First-principles data

[revPBE] IrCuAl2 (P63mc), (10-10) surface, 7.2 Å film: work function Φ = 3.82 eV
[DFT-PBEsol] Cr1 Te2 Zn1(11-20) (R-3m, rhombohedral), t_film = 5.9 Å (remark: not the ground state): work function Φ = 4.39 eV
[DFT (LDA)] black As, two-dimensional (2D) nanosheet, 2 ML: work function Φ = 4.32 eV; vs lab value: As (R-3m): work function 3.75 eV (polycrystal, not well substantiated, photoelectric)
[DFT-r2SCAN] TiNbC2 (R-3m), (11-20) surface, 6.2 Å film: work function Φ = 3.88 eV
[DFT (LDA)] C1 Si3(11-20) (P3m1, trigonal), t_film = 10.1 Å: work function Φ = 4.70 eV
[DFT-PBE] As1 Au1 Cl1 Li1(010) (Pmmn, orthorhombic), t_film = 9.5 Å (remark: doubtful): work function Φ = 4.66 eV
[PBE+D3(BJ)] alpha-TiNI (Pmmn), sheet, 1 layer: work function Φ = 5.27 eV
[RPBE] β-CoAl(110), t_film = 22.2 Å: work function Φ = 4.77 eV
[DFT-HSE06] Mo1 N1, thin (11-20)-oriented layer, around 9 angstroms thick, outermost molybdenum swapped out for tungsten (remark: doubtful: this k-mesh is coarse for a metal): work function Φ = 4.71 eV
[DFT-PBEsol] Fe1 Mo1 Si2(100) (P21, monoclinic), t_film = 13.9 Å: work function Φ = 3.95 eV
[DFT-PBE] 2H graphite (C), two-dimensional (2D) nanosheet, 2 ML: work function Φ = 4.29 eV; vs lab value: C (graphene, P63/mmc): work function 4.5 eV (monolayer, UPS)
[DFT-PBEsol] CsVBr3 (P63/mmc), (11-20) surface, 14.9 Å film (remark: not the ground state): work function Φ = 3.02 eV
[PBE+D3(BJ)] Nb1 S1 Se1 (R3m, rhombohedral), two-dimensional (2D) nanosheet, 3 ML (remark: doubtful): work function Φ = 5.87 eV
[BLYP] Ag1 Au2 Pt3(010) (Amm2, orthorhombic), t_film = 4.2 Å: work function Φ = 4.67 eV
[DFT-PBE] Fe2SeTe (P-6m2), (11-20) surface, 8.0 Å film: work function Φ = 4.89 eV
[revPBE+D3(BJ)] Bi4S3Te3, As substituting for S (3-fold site) in a sheet, 1 in 6 (remark: doubtful): work function Φ = 5.56 eV
[DFT-PBEsol] Nb(111), t_film = 5.7 Å: work function Φ = 3.71 eV; vs lab value: work function 3.88 eV (bcc, single crystal, (111) face, thermionic emission)
[DFT-PBE] AlB2-type VB2 (P6/mmm), (11-20) surface, 4.5 Å film: work function Φ = 5.36 eV; vs lab value: VB2 (P6/mmm): work function 3.88 eV (probably effective work function, type uncertain, thermionic emission)
[DFT-PBEsol] ZrVN2 (R-3m), (10-10) surface, 4.5 Å film: work function Φ = 3.87 eV
[DFT-PBEsol] Al1 Cu2 Ni1(110) (F-43m, cubic), t_film = 4.0 Å: work function Φ = 4.70 eV
[DFT-PBE] Ge1 Pt1 Si1 Ti1(100) (Pmn21, orthorhombic), t_film = 5.5 Å: work function Φ = 4.36 eV
[DFT-r2SCAN] hexagonal NiSb(10-10), t_film = 10.3 Å: work function Φ = 4.61 eV
[DFT-HSE06] C40 MoSi2(0001), t_film = 11.0 Å: work function Φ = 4.09 eV; vs lab value: MoSi2 (I4/mmm): work function 4.73 eV
[AM05] YRu2P2 (I4/mmm), (100) surface, 8.0 Å film: work function Φ = 3.93 eV
[r2SCAN+SOC] C1 K4 Se1 Zn1(11-20) (R3m, rhombohedral), t_film = 13.8 Å (remark: doubtful): work function Φ = 2.38 eV
[DFT-r2SCAN] Se2 Ta1 (P63/mmc, hexagonal), two-dimensional (2D) nanosheet, 2 ML: work function Φ = 5.54 eV; vs lab value: Se2 Ta1 (P63/mmc): work function 5.5 eV (film, 4 layers, in-situ ultraviolet photoemission)
[DFT (LDA)] B6 Ca1(110) (Pm-3m, cubic), t_film = 11.7 Å: work function Φ = 5.33 eV; vs lab value: B6 Ca1 (Pm-3m): work function 2.86 eV (thermionic emission)
[optB88-vdW] Zn2Al3 (Immm), (001) surface, 7.1 Å film: work function Φ = 4.27 eV
[PBE+D3(BJ)] ordered Sn0.5Si0.5C(10-10) (P63mc, hexagonal), t_film = 14.5 Å: work function Φ = 4.99 eV
[DFT-r2SCAN] Ge1 Si1 W1(001) (Cmcm, orthorhombic), t_film = 6.9 Å: work function Φ = 4.37 eV
[optB88-vdW] Al(001), t_film = 4.0 Å: work function Φ = 4.58 eV; vs lab value: work function 4.41 eV (fcc, (001) face)
[DFT (LDA)] S2 Ta3 Te4, two-dimensional (2D) nanosheet: work function Φ = 4.70 eV